Computed values

formula  space group  case  experimental value  theory  remark  result
Pt3Ir3Ta2B2  P4mm  -  -  DFT-PBE  -  heat of formation -0.26 eV atom⁻¹
RbN2  I4/mmm  biaxially strained by +1.5% in the (100) plane, cell otherwise fixed  -  DFT (LDA)  -  mean density of states in a window of roughly ±0.2 eV centred on EF 0.575 states/eV per atom; mean Fermi velocity ⟨vF⟩ 3.790 10⁵ m/s; E_strain 2.400 meV/atom; mean in-plane stress σ∥ (positive = tensile) 1.121 GPa
Sn2PbBaO6  Amm2  -  -  PBE0  -  computed Eg 2.96 eV
InYB2N4  Cm  -  -  DFT-PBE  -  polycrystalline shear modulus in the Voigt-Reuss-Hill approximation 32.50 GPa; Hill Young's modulus EH 86.36 GPa; Poisson's ratio (Hill) 0.328; longitudinal sound speed in the polycrystalline material 5.289 km/s; shear sound speed (polycrystalline) 2.674 km/s
Pb2TeSe5  C2/c  -  -  DFT-PBEsol  -  heat of formation -0.15 eV atom⁻¹
Ag5CuGaSn  Pmm2  -0.75% uniaxial strain along [100]  -  revPBE+D3(BJ)  -  atomic volume 16.5 Å³/atom
NiO  -  2D slab, -1.2% in-plane uniaxial strain perpendicular to the shortest lattice vector  -  RPBE  -  mean density of states in a window of roughly ±0.2 eV centred on EF 0.621 states/eV per atom; spin polarisation near the Fermi level -48.77 %; largest local magnetic moment (spin contribution) 1.017 μB; E_strain 1.483 meV/atom; uniaxial membrane stress (negative in compression) -1.150 N/m
Pt2ThSi2  P4/nmm  (001) biaxial strain, ε = -2%  -  SCAN  -  computed Eg 0.00 eV
GaBP2  P-4m2  -  -  SCAN  -  atomic volume 15.6 Å³/atom
Sn2SiGeO8  P1  (010) biaxial strain, ε = -1.6%  -  DFT-PBEsol  -  longest Ge–X distance (X = first-shell neighbor) 1.753 Å; out-of-plane strain normal to (010) 1.310 %
Cd3ZnTe2Se2  Pm  -0.75% biaxial strain in the (001) plane  -  DFT-PBEsol  -  longest Se–X distance (X = first-shell neighbor) 2.654 Å; out-of-plane strain normal to (001) 0.753 %
AlGaO3  R-3  -  AlGaO3 (alloy, R-3c): band gap 6.45 eV (film, XPS energy-loss onset)  HSE06@PBE  -  computed Eg 5.92 eV
AlRuBi2O6  P4/mmm  -  -  DFT-PBE  doubtful  largest local magnetic moment (spin contribution) 0.719 μB
In2Au3  P-3m1  (0001) biaxial strain, ε = +1%  -  MACE-MPA-0 (machine-learned potential)  -  atomic volume 22.3 Å³/atom
CaRb2H4  I4/mmm  -  -  WC  -  average electron effective mass 0.71 m0
VNbC2  P4/mmm  on the lattice of ZrNbC2  -  revTPSS  -  mean density of states in a window of roughly ±0.2 eV centred on EF 0.643 states/eV per atom; mean Fermi velocity ⟨vF⟩ 4.274 10⁵ m/s
Ni2CoMn  Pmmm  -  -  DFT-PBEsol  -  atomic volume 10.7 Å³/atom
CoTiGe  P-62m  (0001) biaxial strain, ε = -0.75%  -  MACE-MPA-0 (machine-learned potential)  -  E_strain 0.967 meV/atom; mean in-plane stress σ∥ (positive = tensile) -1.524 GPa
Pd3Pt2Mn5  P2/m  (010) biaxial strain, ε = +2.4%  -  DFT-PBE  -  longest Pt–X distance (X = first-shell neighbor) 3.064 Å; out-of-plane strain normal to (010) -2.042 %
TiZrSr2O6  Fm-3m  -  -  DFT-PBE  -  atomic volume 13.3 Å³/atom
CdZnTe2  P3m1  -  -  MACE-MPA-0 (machine-learned potential)  -  minimum optical phonon frequency ω_min at the Γ point (imaginary modes negative) 34.29 cm⁻¹
AlWN2  P63/mmc  -  -  PET-MAD-S 1.6 (machine-learned potential)  without LO-TO splitting  top zone-centre optical mode 722 cm⁻¹
Nb2O5  P2/m  -  Nb2O5 (orthorhombic, Pbam): band gap 3.5 eV  DFT-PBE  -  computed Eg (direct) 2.517 eV
NiCoRu2Ge4  R-3m  -  -  DFT-PBE  doubtful: it includes the strain energy of another functional's geometry  heat of formation 0.02 eV atom⁻¹